First-principles data

WMo3S6Se2 [P-6m2], +0.75% uniaxial strain along [11-20] by GFN1-xTB (tight binding) → hole conductivity effective mass (directional harmonic mean) 1.170 mₑ, E(ε) − E(0) 0.464 meV/atom, axial stress under uniaxial loading (tensile positive) 1.079 GPa
SnBiSbSe4, sheet by PET-OMat-S (machine-learned potential) → average in-plane Young's modulus Y_2D 60.50 N/m
rock-salt SrO [Fm3̄m], at 2 GPa by DFT-r2SCAN → average volume per atom 16.9 Å^3/atom; vs observed: SrO (Fm-3m) at ambient pressure: volume 17.18 Å³/atom (diffraction)
SnReS₂Se₂, 2D sheet by DFT-PBE → electronic DOS in a window of about ±0.2 eV centered on the Fermi energy 0.229 states/eV per atom